Simulation summary

- palmierite-type Ba₃V₂O₈: AM05 (remark: without LO-TO splitting) highest phonon wavenumber at q = 0 (without LO–TO splitting) 858 cm⁻¹
- rock salt AgF: vdW-DF3-opt2 (remark: without LO-TO splitting) highest phonon wavenumber at q = 0 (without LO–TO splitting) 186 cm⁻¹; vs lab value: zone-centre TO phonon = 176 cm⁻¹ (low temperature)
- rutile ZnF₂: B3LYP (remark: without LO-TO splitting) highest phonon wavenumber at q = 0 (without LO–TO splitting) 503 cm⁻¹; vs lab value: highest zone-centre phonon = 522 cm⁻¹ (rutile, B2g Raman)
- URu₂Si₂ in I4/mmm, No. 139: r²SCAN, harmonic (remark: without LO-TO splitting) highest phonon wavenumber at q = 0 (without LO–TO splitting) 417 cm⁻¹; vs lab value: highest zone-centre phonon = 434 cm⁻¹ (body-centred tetragonal, single crystal, 300 K, Raman scattering)
- Ba2YCu3O7 in Pmmm: rev-vdW-DF2 (remark: without LO-TO splitting) highest phonon wavenumber at q = 0 (without LO–TO splitting) 574 cm⁻¹
- RbClO3 in R3m: HSE06 (remark: without LO-TO splitting) highest phonon wavenumber at q = 0 (without LO–TO splitting) 1002 cm⁻¹
- ZB GaAs: revPBE (remark: without LO-TO splitting) highest phonon wavenumber at q = 0 (without LO–TO splitting) 246 cm⁻¹; vs lab value: highest zone-centre phonon = 269.1 cm⁻¹ (polycrystal, 295 K, micro-Raman)
- gamma-CuI in F-43m: r2SCAN (remark: without LO-TO splitting) highest phonon wavenumber at q = 0 (without LO–TO splitting) 130 cm⁻¹; vs lab value: highest zone-centre phonon = 133.3 cm⁻¹ (zinc blende (gamma), single crystal, 10 K, first-order Raman scattering)
- spinel CdCr₂O₄ in Fd3̄m, No. 227: PET-OMat, harmonic, on a structure that the potential relaxed and DFT didn't (remark: without LO-TO splitting) highest phonon wavenumber at q = 0 (without LO–TO splitting) 655 cm⁻¹; vs lab value: highest zone-centre phonon = 647 cm⁻¹ (cubic spinel, single crystal, 290 K, Raman scattering)
- spinel Co₃O₄: r²SCAN+D4 (remark: without LO-TO splitting) highest phonon wavenumber at q = 0 (without LO–TO splitting) 692 cm⁻¹; vs lab value: highest zone-centre phonon = 691 cm⁻¹ (normal cubic spinel, Raman)
- ZrSnS₃ in Pnma, No. 62: optB86b-vdW (remark: without LO-TO splitting) highest phonon wavenumber at q = 0 (without LO–TO splitting) 330 cm⁻¹; vs lab value: highest zone-centre phonon = 331.5 cm⁻¹ (single crystal, 5 K, Raman)
- alpha-CsCl in Pm-3m: HSEsol (remark: without LO-TO splitting) highest phonon wavenumber at q = 0 (without LO–TO splitting) 95 cm⁻¹; vs lab value: CsCl (Pm-3m): highest zone-centre phonon = 101 cm⁻¹ (film, far-infrared transmission)
- perovskite YTiO3 in Pnma: BEEF-vdW (remark: without LO-TO splitting) highest phonon wavenumber at q = 0 (without LO–TO splitting) 503 cm⁻¹; vs lab value: highest zone-centre phonon = 650 cm⁻¹ (single crystal, 80 K, polarized Raman scattering)
- BaFe₁₂O₁₉ in P6₃/mmc, No. 194: r²SCAN+U (remark: without LO-TO splitting) highest phonon wavenumber at q = 0 (without LO–TO splitting) 717 cm⁻¹; vs lab value: BaFe12O19 (M-type hexaferrite (magnetoplumbite), P63/mmc): highest zone-centre phonon = 720 cm⁻¹ (film, Raman scattering)
- NaCl-type RbI: BLYP (remark: without LO-TO splitting) highest phonon wavenumber at q = 0 (without LO–TO splitting) 58 cm⁻¹; vs lab value: RbI (Fm-3m): highest zone-centre phonon = 76 cm⁻¹ (film, far-infrared transmission)
- cubic SrF2 in Fm-3m: PBEsol (remark: without LO-TO splitting) highest phonon wavenumber at q = 0 (without LO–TO splitting) 283 cm⁻¹; vs lab value: highest zone-centre phonon = 383 cm⁻¹ (fluorite, 300 K)
- rock-salt EuTe in Fm-3m: rVV10 (remark: without LO-TO splitting) highest phonon wavenumber at q = 0 (without LO–TO splitting) 114 cm⁻¹; vs lab value: EuTe (Fm-3m): highest zone-centre phonon = 109.5 cm⁻¹ (film, 5 K, far-infrared transmission)
- HgCr₂S₄ in Fd3̄m, No. 227: BEEF-vdW (remark: without LO-TO splitting) highest phonon wavenumber at q = 0 (without LO–TO splitting) 351 cm⁻¹
- NaI in Fm-3m: r²SCAN-L (remark: without LO-TO splitting) highest phonon wavenumber at q = 0 (without LO–TO splitting) 115 cm⁻¹; vs lab value: NaI (Fm-3m): highest zone-centre phonon = 115 cm⁻¹ (film, far-infrared transmission)
- TbMnO₃ in Pnma, No. 62: r²SCAN+D4 (remark: without LO-TO splitting) highest phonon wavenumber at q = 0 (without LO–TO splitting) 653 cm⁻¹; vs lab value: highest zone-centre phonon = 612.2 cm⁻¹ (powder, polarized micro-Raman at room temperature)
- beta-PbF₂: PET-OMat, harmonic, on a structure that the potential relaxed and DFT didn't (remark: without LO-TO splitting) highest phonon wavenumber at q = 0 (without LO–TO splitting) 237 cm⁻¹; vs lab value: highest zone-centre phonon = 257 cm⁻¹ (300 K, Raman scattering)
- Cs₂HfF₆ in P3̄m1, No. 164: PBE+D3 (remark: without LO-TO splitting) highest phonon wavenumber at q = 0 (without LO–TO splitting) 560 cm⁻¹
- hcp Mg: HSEsol (remark: without LO-TO splitting) highest phonon wavenumber at q = 0 (without LO–TO splitting) 264 cm⁻¹; vs lab value: highest zone-centre phonon = 7.23 THz (hcp, 290 K, Γ3+ mode, from force-constant fit to measured phonon data)
- CoSb₃ in Im3̄, No. 204: PBE+D3 (remark: without LO-TO splitting) highest phonon wavenumber at q = 0 (without LO–TO splitting) 278 cm⁻¹; vs lab value: highest zone-centre phonon = 275 cm⁻¹ (skutterudite, highest infrared-active F_u mode, far-infrared spectroscopy)
- orthorhombic K₃SbS₄: PET-MAD, harmonic, on a structure that the potential relaxed and DFT didn't (remark: without LO-TO splitting) highest phonon wavenumber at q = 0 (without LO–TO splitting) 373 cm⁻¹; vs lab value: highest zone-centre phonon = 390 cm⁻¹ (powder, Raman)
- rock salt MgS: PET-OMAD, harmonic, on a structure that the potential relaxed and DFT didn't (remark: without LO-TO splitting) highest phonon wavenumber at q = 0 (without LO–TO splitting) 251 cm⁻¹; vs lab value: highest zone-centre phonon = 240 cm⁻¹ (infrared spectroscopy)
- BaMnO3 in P63mc: vdW-DF-cx (remark: without LO-TO splitting) highest phonon wavenumber at q = 0 (without LO–TO splitting) 660 cm⁻¹; vs lab value: highest zone-centre phonon = 660 cm⁻¹ (single crystal, 295 K, Raman)
- TiS₃ in P2₁/m, No. 11: vdW-DF-cx (remark: without LO-TO splitting) highest phonon wavenumber at q = 0 (without LO–TO splitting) 533 cm⁻¹; vs lab value: highest zone-centre phonon = 556 cm⁻¹ (monoclinic, 300 K, Raman spectroscopy)
- wurtzite BeO in P6₃mc, No. 186: PBEsol, harmonic, on the crystal relaxed again in that (remark: without LO-TO splitting) highest phonon wavenumber at q = 0 (without LO–TO splitting) 871 cm⁻¹; vs lab value: highest zone-centre phonon = 1097 cm⁻¹ (bromellite, Raman)
- MgO in Fm-3m: LAK (remark: without LO-TO splitting) highest phonon wavenumber at q = 0 (without LO–TO splitting) 402 cm⁻¹; vs lab value: highest zone-centre phonon = 396.5 cm⁻¹ (rocksalt, single crystal, 295 K, infrared reflectance)
- ErPO4 in I41/amd: PBE+D3 (remark: without LO-TO splitting) highest phonon wavenumber at q = 0 (without LO–TO splitting) 1034 cm⁻¹; vs lab value: highest zone-centre phonon = 1060 cm⁻¹ (single crystal, 295 K, polarised Raman scattering)
- honeycomb Li₂IrO₃: LDA (remark: without LO-TO splitting) highest phonon wavenumber at q = 0 (without LO–TO splitting) 636 cm⁻¹; vs lab value: highest zone-centre phonon = 640 cm⁻¹ (powder, micro-Raman)